Calculated properties

crystal & space group & system & method & result & measured \\
\hline
Ba$_{2}$CuTe$_{3}$ & P-6, No. 174 & - & DFT-PBE & formation energy from the elements -0.82 eV per atom & - \\
sodium chloride & - & - & GW (G0W0@PBE) & theoretical energy band gap 8.04 eV & band gap = 8.75 eV (rock salt, mostly low-temperature values) \\
KInOSe & Pmm2 & +1.2% uniaxial strain along [100] & DFT-PBEsol & first-shell In bond distance (max.) 2.132 Å; avg. transverse strain ε$_{T}$ -0.233 % & - \\
gallium phosphide & R-3m, No. 166 & - & GFN1-xTB (tight binding) & V/N 23.6 Å³ per atom & GaP (F-43m): volume = 20.24 Å³/atom (diffraction) \\